Computed values

According to r²SCAN, the (11-20) surface of TaNbC2 in R3m (6.2 Å film) has a mean nearest-neighbour (NN) spacing of 2.083 Å, a distance between the top and bottom atomic planes of the slab of 4.681 Å and a shortest nearest-neighbor distance of 2.037 Å. At the GGA-PBEsol level, BeCdSSe in P3m1 shows an electron effective mass m* of 0.15 m_e. According to vdW-DF, As replacing Sb (As_Sb) in CdSb2O6 in P-31m (sublattice concentration 1/6) (remark: doubtful: it includes the strain energy of another functional's geometry) has a substitutional energy of 0.91 eV. According to LDA, Sn replacing In (Sn_In) (12-fold site) in Ag7Cu2In3 in Pm (sublattice concentration 1/9) has an electronic density of states near the Fermi level (within about 0.4 eV) of 0.297 states/eV per atom. At the r²SCAN level, the neutral Se self-interstitial (Se_i) in NaCrSe2 in P-3m1 (pure-element reservoirs, 36-atom supercell) shows an E_f of 2.14 eV. According to HSE06, a Mg8Bi(100) slab in I4/mmm (19.4 Å thin film) (remark: doubtful) has an electronic density of states near the Fermi level (within about 0.2 eV) of 0.341 states/eV per atom. According to HSE06, the (100) surface of MnCu4S5 in I-4 (16.2 Å film) has an electronic density of states near the Fermi level (within about 0.2 eV) of 0.252 states/eV per atom, a spin polarisation in the vicinity of the Fermi level of 97.03 % and a largest on-site spin moment of 3.219 μ_B. At the r²SCAN level, a neutral Cu vacancy (V_Cu) in SrCu4As2 in P42/mnm (simulation box of 28 atoms) shows an electronic density of states near the Fermi level (within about 0.4 eV) of 0.236 states/eV per atom. According to vdW-DF2, Cr2Ga2Se3S3 in Cm has a hole eff. mass (directional harmonic avg.) of 0.782 m_e, a largest on-site spin moment of 2.944 μ_B and an enthalpy of mixing ΔH_mix from the Cmc21 end members CrGaSe3 and CrGaS3 of 12.58 meV/atom. At the optPBE-vdW level, a CaTaGe(101) slab in P4/nmm (10.8 Å thin film) shows an electronic density of states near the Fermi level (within about 0.2 eV) of 0.687 states/eV per atom. At the PBEsol+D3(BJ) level, O replacing S (O_S) (5-fold site) in Na2GeS3 in P21/c (sublattice concentration 1/12) (remark: doubtful: it includes the strain energy of another functional's geometry) shows a substitutional energy of -1.20 eV. At the GGA-PBEsol level, Br replacing Cl (Br_Cl) in matlockite-type GdOCl (sublattice concentration 1/8) shows a substitutional energy of 0.51 eV. According to GGA-PBEsol, a neutral Zn-on-Bi antisite defect (Zn_Bi) (site 1 of 2) in Sr8ZnBi5 in I-4 (simulation box of 28 atoms) has an electronic density of states near the Fermi level (within about 0.4 eV) of 0.599 states/eV per atom. At the r²SCAN+D3(BJ) level, a nanosheet of CuC3NH4I in P-1 (2 monolayers) shows an ionization potential of 4.52 eV. According to MACE-MPA-0 (machine-learned potential), Te substituting for Sb (site 3 of 3) in Ga7As2Sb5 in I-4m2 (1 in 10) has a substitutional energy of -0.20 eV. At the r²SCAN level, Sb substituting for Ge in BaAuGe in P213 (1 in 8) shows an electronic density of states near the Fermi level (within about 0.4 eV) of 0.445 states/eV per atom. In the lab, Mg2GeO4 (spinel, Fd-3m) shows an optical gap of 5.1 eV (film, spectroscopic ellipsometry). According to HSE06, Ti replacing Ge (Ti_Ge) in Mg2GeO4 in I41/amd (sublattice concentration 1/4) has a calculated widest band gap in the vicinity of the Fermi level of 5.582 eV and a calculated energy gap between occupied and unoccupied states of 5.582 eV. According to GGA-PBEsol, a neutral Sc vacancy in Mg4ScZn5 in P4/mmm (40-atom cell, from the pure elements) (remark: doubtful) has an E_f of 1.59 eV. Experiment gives Cr (Im-3m) a work function of 4.5 eV. According to r²SCAN, a delta-Cr(001) slab (8.4 Å thin film) has an E_vac − E_F of 4.95 eV. According to BEEF-vdW, Sc2Ti2N3 in P-1 has an electronic density of states near the Fermi level (within about 0.4 eV) of 0.424 states/eV per atom. According to r²SCAN, the (100) surface of YCo2P2 in P4/nmm (3.9 Å film) has an electronic density of states near the Fermi level (within about 0.2 eV) of 0.528 states/eV per atom and a largest on-site spin moment of 1.444 μ_B. At the r²SCAN level, the (110) surface of Mg2Pd3Zn in P4/mmm (8.4 Å film) shows a mean nearest-neighbour (NN) spacing of 2.643 Å, a distance between the top and bottom atomic planes of the slab of 6.679 Å and a shortest nearest-neighbor distance of 2.562 Å. At the vdW-DF-cx level, a Hf2NiSi2(100) slab in P4/mbm (12.3 Å thin film) (remark: doubtful: it includes the strain energy of another functional's geometry) shows a γ_surf of 2.44 J m-2. According to SOGGA, InSn11Ge12Si8 in Cm has a calculated energy gap between occupied and unoccupied states of 0.000 eV.